Calculated properties

With r2SCAN+rVV10, we obtain for InAlSe3 [P61] a ΔEf of -0.8 eV atom⁻¹. With r2SCAN meta-GGA, we obtain for AgCdSeF [Pmma, no. 51] a ΔEf of -1.0 eV atom⁻¹. With r2SCAN+rVV10, we obtain for CaTa4O11 [P6322] a ΔEf of -3.3 eV atom⁻¹. With rev-vdW-DF2, we obtain for Bi3AsTe3S3 [R3m, no. 160] a ΔEf of -0.2 eV atom⁻¹. Calculations on Cu2Mg(PO4)2 [P1] with r2SCAN+U+rVV10 yield a ΔEf of -2.2 eV atom⁻¹. Calculations on Pb6Te5 [C2/m] (no spin) with r2SCAN+rVV10 yield a ΔEf of -0.3 eV atom⁻¹. Calculations on MgHgSi2P4 [I-4, no. 82] with r2SCANh yield a ΔEf of -0.3 eV atom⁻¹. With r2SCAN meta-GGA, we obtain for Hf3Ga2N [P4132, no. 213] a ΔEf of -0.9 eV atom⁻¹. With r2SCAN meta-GGA, we obtain for Mo3Pd [Pm-3n, no. 223] a ΔEf of 0.1 eV atom⁻¹. Calculations on RbYTe2 [P63/mmc, no. 194] with r2SCAN meta-GGA yield a ΔEf of -1.7 eV atom⁻¹. With r2SCAN meta-GGA, we obtain for Sc3Ni2Si3 [Cmcm] a ΔEf of -0.9 eV atom⁻¹. Calculations on Ga4SnO8 [C2/m, no. 12] with HSE06 hybrid DFT yield a ΔEf of -1.9 eV atom⁻¹. With r2SCAN+rVV10, we obtain for In3PTe3 [R3m, no. 160] a ΔEf of -0.4 eV atom⁻¹. With r2SCAN meta-GGA, we obtain for SrCu5Al7 [Imm2] a ΔEf of -0.3 eV atom⁻¹. Calculations on Hg2ZnO3 [Cmc21, no. 36] with r2SCAN meta-GGA yield a ΔEf of -0.7 eV atom⁻¹. With r2SCAN meta-GGA, we obtain for Cu5Au4Al [P-1, no. 2] a ΔEf of -0.1 eV atom⁻¹. With r2SCAN meta-GGA, we obtain for ZrRhCu [Cmcm, no. 63] a ΔEf of -0.6 eV atom⁻¹. Calculations on ZrTe5 [Cmcm, no. 63] with rev-vdW-DF2 yield a ΔEf of -0.5 eV atom⁻¹. With r2SCANh, we obtain for Li2FeSiO4 [Pmn21] a ΔEf of -2.5 eV atom⁻¹. Calculations on RbSrNb2O6 [P4/mmm, no. 123] with r2SCAN meta-GGA yield a ΔEf of -2.9 eV atom⁻¹. With r2SCAN+rVV10, we obtain for Y3Bi2Te [P-3m1] a ΔEf of -1.3 eV atom⁻¹. With r2SCAN meta-GGA, we obtain for EuGd3S4 [R-3m, no. 166] a ΔEf of -2.3 eV atom⁻¹. Calculations on LaTiTaO6 [Pna21, no. 33] with r2SCAN meta-GGA yield a ΔEf of -3.5 eV atom⁻¹. Calculations on Zn2GeSiN4 [P21, no. 4] with HSE06 hybrid DFT yield a ΔEf of -0.6 eV atom⁻¹. With r2SCAN meta-GGA, we obtain for Sr6RhPt [P-31c] a ΔEf of -0.4 eV atom⁻¹. With r2SCAN meta-GGA, we obtain for V4SiN3 [Cmcm, no. 63] a ΔEf of -1.0 eV atom⁻¹. Calculations on YGa2 [P6/mmm, no. 191] with DFT (PBEsol) yield a ΔEf of -0.7 eV atom⁻¹. Experimentally, it has a formation enthalpy of -204.3 kJ/mol (powder, high-temperature direct synthesis calorimetry). Calculations on Fe5Ga3 [Cmmm] with r2SCAN meta-GGA yield a ΔEf of -0.1 eV atom⁻¹. With r2SCAN meta-GGA, we obtain for LaRh2B2C [I4/mmm, no. 139] a ΔEf of -0.7 eV atom⁻¹. With r2SCAN meta-GGA, we obtain for Ti8O13 [R-3, no. 148] a ΔEf of -3.2 eV atom⁻¹. Calculations on CeAgPO [R-3m] with r2SCAN+rVV10 yield a ΔEf of -1.8 eV atom⁻¹. With r2SCAN meta-GGA, we obtain for Rb3Ta(O2)4 [I-42m] a ΔEf of -1.6 eV atom⁻¹.